DFT results

[r2SCAN+U] orthorhombic Sr4CrTaO8 [No. 65], at a temperature of 300 K: median mean free path Λ of thermal energy carriers = 19 nm, thermal-conductivity-weighted median phonon group velocity = 3.1 km s⁻¹, median phonon scattering time for heat-carrying modes = 6.0 ps
[r2SCAN and r2SCAN+rVV10] rhombohedral SbSiSe3 [No. 148]: highest polar LO phonon frequency = 421 cm⁻¹
[r2SCAN+rVV10 and r2SCAN] ZnGa2Te3Se [P1]: electron–LO-phonon coupling constant αe = 0.306, electron polaron binding energy = 7.8 meV, polaron mass for electrons = 0.22 m0, hole–LO-phonon Fröhlich coupling αh = 0.444, Eb (hole polaron) = 11 meV, average ħω_LO = 25 meV
[DFT (r2SCAN)] tetragonal Sc2Rh5SiB2 [No. 127]: unscreened plasma energy ħω_pl = 3.2 eV, rms Fermi velocity √⟨v_F²⟩ = 0.52 ×10⁶ m/s, density of states at the Fermi level for both spins = 0.19 per eV per atom, electron–phonon coupling constant λ = 0.27, electron–phonon transport coupling constant λtr = 0.33, energy below which phonons contribute 50% of the transport coupling constant λtr = 14 meV
[hybrid DFT (HSE06)] tetragonal germanium dioxide [No. 119]: optical dielectric constant = 2.41, index of refraction = 1.55, birefringence δ = 0.002, below-bandgap Fresnel reflectance = 0.047, αel = 3.92 Å³ per formula unit [observed: GeO2 (P42/mnm): electronic permittivity 4.1 (in the basal plane); GeO2 (hexagonal, P3121): size of the birefringence 0.04; GeO2 (phase not stated): refractive index 2.016 (at 589 nm, 6-coordinate polymorph)]
[r2SCAN and HSE06] rhombohedral CoAl2Cr3S8 [No. 160]: longitudinal piezoelectric e constant maximised over direction = 0.20 C/m², longitudinal piezoelectric d constant maximised over direction = 2.9 pC/N, largest piezoelectric shear constant d = 7.6 pC/N, absolute value of the hydrostatic piezoelectric modulus dh = 1.3 pC/N, highest longitudinal piezoelectric coefficient g = 27.5 mV m/N, largest electromechanical coupling k_t² = 0.2 %
[r2SCAN+rVV10] trigonal Mo3Te4Se2 [No. 156]: NN Mo–Se separation = 2.56 Å, NN Mo–Te separation = 2.71 Å
[HSE06 with spin–orbit coupling] rhombohedral Ti2FeNiSb2 [No. 160], mobile holes (h⁺): thermopower at 600 K for a doping level of 1e+18 cm⁻³ = 769 uV/K, thermopower at 600 K for a doping level of 1e+19 cm⁻³ = 571 uV/K, thermopower at 600 K for a doping level of 1e+20 cm⁻³ = 375 uV/K, thermopower at 600 K for a doping level of 1e+21 cm⁻³ = 196 uV/K
[r2SCAN+rVV10] triclinic SrAg2SnSeS3 [No. 1]: lattice vibrational free energy at 50 K = 26 meV/atom, lattice vibrational free energy at 100 K = 19 meV/atom, lattice vibrational free energy at 200 K = -6 meV/atom, lattice vibrational free energy at 298 K = -43 meV/atom, lattice vibrational free energy at 600 K = -199 meV/atom, lattice vibrational free energy at 1000 K = -465 meV/atom
[DFT (r2SCAN)] tetragonal Gd2Pd2O5 [No. 84], at a temperature of 300 K: 100 × F_cubic/F_harmonic at classical thermal displacements = 16, percent of heat-carrying phonon scattering due to four-phonon processes = 6, Wigner coherence term as a percentage of total κL = 5
[r2SCAN and HSE06] tetragonal Ag2MnSnS4 [No. 82] (remark: signs depend on the cell's orientation): piezoelectric constant d14 = 18.1 pC/N, piezoelectric constant d15 = -1.2 pC/N, piezoelectric constant d31 = -0.1 pC/N, piezoelectric constant d36 = 9.5 pC/N
[DFT (r2SCAN)] tetragonal calcium diazenide [No. 139]: a-axis CTE at 300 K = 24.0 ppm/K, b-axis CTE at 300 K = 24.0 ppm/K, axial thermal expansivity αc at 300 K = 10.9 ppm/K